formula	symmetry	functional	compression modulus [GPa]	expt.
InAsTe$_3$	P2$_1$/m	r²SCAN+rVV10	32	-
ZrCuSiAs	P4/nmm	r²SCAN	133	-
TiTaSi	I4/mmm	r²SCAN	183	-
lithium manganese phosphate	Cc	r²SCAN+U	60	-
CuBSeS	Cc	r²SCAN	109	-
Ca2SnGe2	P4/mbm	r²SCAN+rVV10	52	-
BaZr$_2$F$_{10}$	C2/c	r²SCAN	39	-
Hg$_2$Cd$_2$TeSe$_3$	C2	r²SCAN+rVV10	50	-
Mn$_3$Co$_4$Ge	R$\bar{3}$m	r²SCAN	208	-
VNiAs	Pnma	GGA-PBEsol	199	-
Pd2B	Pnnm	r²SCAN	186	-
Y$_2$FeCo$_2$	Immm	r²SCAN	92	-
Fe$_4$Al$_3$Si	P4/mmm	r²SCAN	166	-
Cd$_5$OS$_4$	P2$_1$	r²SCAN+rVV10	70	-
RaSbO$_2$Br	Cmcm	r²SCAN+rVV10	43	-
Sr$_2$Cu$_2$O$_5$	Pna2$_1$	r²SCAN+U+rVV10	49	-
Mg7Hf(BO3)6	R-3	r²SCAN	126	-
Rb$_2$Pb(SeO$_3$)$_2$	R$\bar{3}$m	r²SCAN+rVV10	42	-
PbY$_4$N$_3$	P6$_3$/mmc	r²SCAN	122	-
KNiH3	P63/mmc	r²SCAN	34	-
RbBS3	P21/c	r²SCAN	19	-
ScNi5	F-43m	r²SCAN	175	-
Sn$_4$S$_5$	C2/m	r²SCAN	18	-
Co$_5$Ge	Cmmm	r²SCAN	182	-
PtTe	R$\bar{3}$m	r²SCAN+D4	65	-
strontium chromate	I4$_1$/a	r²SCAN+U	77	-
TbCr$_4$Al$_8$	I4/mmm	r²SCAN	98	-
Bi4Ta2O11	P-1	r²SCAN	88	-
scheelite-type barium molybdate	-	r²SCAN	63	bulk modulus 56 GPa (scheelite, high-pressure synchrotron powder X-ray diffraction)
ordered ZnTe$_{0.5}$Se$_{0.5}$	R3m	r²SCAN	56	-
strontium orthosilicate	P$\bar{3}$m1	r²SCAN	75	-
Pd$_5$Au$_2$Sn	I4/mmm	r²SCAN	168	-